DFT results

LuCoGa₅ in P4/mmm
functional: BLYP
calculated band gap: 0.00 eV
experiment: band gap = 0 eV (a metal, no gap)

LaAuZnSb₂ in P3m1, in the LaAuZnAs₂ lattice
functional: HSEsol
calculated band gap: 0.00 eV

Sc4AsTeSeS in Imma, Imma order with 100% unlike pairs
functional: DFT-PBEsol
calculated band gap: 0.00 eV

La₂RhPdB₂N₂ in C222
functional: DFT-r2SCAN
calculated band gap: 0.00 eV

Al₂In₄N₃As₃ in Amm2
functional: HSE06+D3(BJ)
calculated band gap: 0.00 eV

Zn5S3Se2 in R3m, -2.25% uniaxial strain along [0001], other dimensions held
functional: r2SCANh
calculated band gap: 2.81 eV

C₁₆H₄Cl₄N₄ in P1̄, at 1.5 gigapascals
functional: HSE06+D3(BJ)
calculated band gap: 2.23 eV

V₂MnPd₉ in P4/mmm
functional: DFT-PBEsol
calculated band gap: 0.00 eV

B20 CrSi, (111) in-plane biaxial strain of +1.5%
functional: DFT-r2SCAN
calculated band gap: 0.00 eV
experiment: unstrained CrSi (P213): band gap = 0 eV (metallic, no gap)

V7Mo2 in C2/m, at 6 GPa
functional: MS2
calculated band gap: 0.00 eV

Ni₇PtAl₄ in Pm
functional: DFT (LDA)
calculated band gap: 0.00 eV

Ba₃SiS₄O in R3m, at 0.5 gigapascals
functional: DD-PBE0
calculated band gap: 4.53 eV

Pd₃Au₂AgIn₂ in R3m
functional: DFT-HSE06
calculated band gap: 0.00 eV

AuPd₂CoSn₂ in P3m1
functional: AM05
calculated band gap: 0.00 eV

CuAgZnBr₄ in P1
functional: r2SCANh
calculated band gap: 2.43 eV

ZrGe₂Si₃N₈ in Cc
functional: DD-r2SCANH
calculated band gap: 5.16 eV

fergusonite YNbO₄ in C2/c
functional: DFT-PBEsol
calculated band gap: 3.56 eV
experiment: band gap = 4.4 eV (transmittance)

CoNi₅ in C2/m
functional: DFT-PBEsol
calculated band gap: 0.00 eV

Cd2Zn3Se3Te2 in R3m, at 1 GPa
functional: GW (G0W0@r2SCAN)
calculated band gap: 1.03 eV

Ni₈As₂P in C2/m
functional: PBEsol+DMFT
calculated band gap: 0.00 eV

BiCsSe₂ in R3̄m
functional: HISS
calculated band gap: 1.79 eV

C₆H₈N₁₀O₁₀ in P1̄, at 1.5 gigapascals
functional: HISS
calculated band gap: 3.80 eV

Sn₃Sb₆Te₁₁Se in Cm
functional: DFT-HSE06
calculated band gap: 0.52 eV

Bi₂SbGaS₆ in R3m, at 3 gigapascals
functional: r2SCAN+D4
calculated band gap: 0.47 eV